| Compound | Space group | Case | Functional | Remark | Result | lab value |
|---|---|---|---|---|---|---|
| stibnite Sb2S3 | Pnma | - | r2SCAN+D3(BJ) | - | average volume per atom 24.5 A^3/atom | volume = 24.37 Å³/atom (diffraction) |
| Mn₃Ta | P3m1, no. 156 | Ta(Mn)[0] (site 3 of 5), supercell of 36 atoms | PBEsol | not the ground state; doubtful | mean density of states in a window of roughly ±0.4 eV centred on E_F 1.283 states/eV per atom; spin polarization near the Fermi level -6.82 %; total magnetization of the cell 7.312 μB; maximum site-projected spin moment 2.656 μB | - |